DFT results

With r2SCAN+rVV10, we obtain for SrHgCdF6 [P-62c] a cell volume per atom of 13 Å³/atom.
With DFT (r2SCAN), we obtain for Na2Zn4O5 [#12] a cell volume per atom of 12 Å³/atom.
Calculations on Sr4BiNTe [#107] with r2SCAN+rVV10 yield a cell volume per atom of 31 Å³/atom.
Calculations on potassium metagallate (KGaO2) [#122] with DFT (r2SCAN) yield a cell volume per atom of 15 Å³/atom. Measurements on KGaO2 (Pbca) find a volume of 15.07 Å³/atom (diffraction).
Calculations on BiThTe2 [C2/m] with r2SCAN+rVV10 yield a cell volume per atom of 36 Å³/atom.
Calculations on BiTe2 [#12] with r2SCAN+rVV10 yield a cell volume per atom of 35 Å³/atom.
With r2SCAN+rVV10, we obtain for LiMnP [#62] a cell volume per atom of 15 Å³/atom.
Calculations on Mg2TeS [#65] with DFT (PBE) yield a cell volume per atom of 30 Å³/atom.
With DFT (r2SCAN), we obtain for LiSmSb2 [#139] a cell volume per atom of 25 Å³/atom.
With hybrid DFT (HSE06), we obtain for LiAlSe2 [Pmc21] a cell volume per atom of 23 Å³/atom.
Calculations on Sr3BiCrO3 [#176] with DFT (r2SCAN) yield a cell volume per atom of 21 Å³/atom.
Calculations on Sr2Pt2InH [#9] (NSP calculation) with DFT (r2SCAN) yield a cell volume per atom of 22 Å³/atom.
Calculations on La3HfSb5 [#193] with DFT (PBEsol) yield a cell volume per atom of 27 Å³/atom.
Calculations on CsAgCu2Se2 [#12] (NSP calculation) with DFT (PBE) yield a cell volume per atom of 33 Å³/atom.
Calculations on LiAgMgS2 [#10] with DFT (PBE) yield a cell volume per atom of 21 Å³/atom.
Calculations on TlMg4AsSe4 [R3m] with r2SCAN+rVV10 yield a cell volume per atom of 27 Å³/atom.